Simulation summary

Within r2SCAN, ScWN3 in P21/m is found to have a theoretical energy band gap of 1.85 eV.
RbSnSb in P3m1 was studied in HSE06, where its theoretical energy band gap equals 0.48 eV.
BaSrBiBr in R-3m was studied in DD-r2SCANH, where its theoretical energy band gap equals 2.86 eV.
As measured, CuInSSe (alloy, I-42d) has a band gap of 1.2 eV. Within r2SCAN+D4, CuInSSe in I212121 is found to have a theoretical energy band gap of 0.23 eV.
Experimentally, Hf3N4 (cubic (c-Hf3N4), I-43d) has a band gap of 1.8 eV. spinel hafnium(IV) nitride was studied in HSE06, where its theoretical energy band gap equals 1.93 eV.
When GaN (P63mc) is measured, the band gap is 3.39 eV (bulk). Within AM05, NaCl-type gallium nitride is found to have a theoretical energy band gap of 0.47 eV.
Within HSE06, BeCd4STe4 in Imm2 is found to have a theoretical energy band gap of 1.45 eV.
Within HSE06, BeZn4S4Te in R3m (-1.2% uniaxial strain parallel to [11-20]) is found to have a theoretical energy band gap of 1.06 eV.
PdCu2Al3 in P4/mmm was studied in r2SCAN, where its theoretical energy band gap equals 0.00 eV.
Within r2SCAN, Ti3Ge in Pm-3n is found to have a theoretical energy band gap of 0.00 eV.
Within vdW-DF3-opt1, CdPbSeTe in P3m1 (remark: doubtful: so small a gap may close between the k-points) is found to have a theoretical energy band gap of 0.04 eV.
Within PBEsol+U, MgCdZnO3 in P3m1 ((0001) biaxial strain, ε = -1.5%) is found to have a theoretical energy band gap of 0.53 eV.